Simulation summary

Formula, Space group, System, Method, Result, observed
Ti2VMoN2, No. 44, -, PBEsol, DOS near E_F (about ±0.2 eV) 0.744 states/eV per atom, -
triiron silicide, No. 225, -, LDA, DOS near E_F (about ±0.2 eV) 0.688 states/eV per atom; mean carrier speed at the Fermi energy 2.880 10⁵ m/s; near-E_F spin polarization -21.66 %; maximum site-projected spin moment 2.618 μB, ordered moment 1.2 μB (for Fe)
ordered Ga0.5Al0.5N, No. 156, -, PBE+rVV10L, lowest optical-branch frequency at the BZ center (negative for an imaginary mode) 181.1 1/cm, -
cubic zinc(II) sulfide, -, biaxially strained by +2.4% in the (001) plane, LDA, effective mass of electrons 0.16 mₑ, "unstrained ZnS (zincblende, F-43m): electron mass 0.34 m_e (average mass at zone centre)"